Compound, Space group, Case, Functional, K0 [GPa], measured
YScGe, I4/mmm, -, r²SCAN, 77, -
PtAlSb, F-43m, -, r²SCAN, 125, -
gamma-caesium lead iodide, -, -, r2SCAN+rVV10, 15, "bulk modulus = 14 GPa (powder, synchrotron XRD in a diamond anvil cell)"
Ce2LuCo6, P-3m1, no spin, PBE, 142, -
Tl2HfSe3, P2_1/m, -, r²SCAN, 27, -
hcp cobalt metal, P6_3/mmc, -, PBE, 215, bulk modulus = 191.4 GPa (hcp)
RbNaO, P4/nmm, -, PBE, 33, -
Zr2WNiSi2, P-62m, -, r²SCAN, 175, -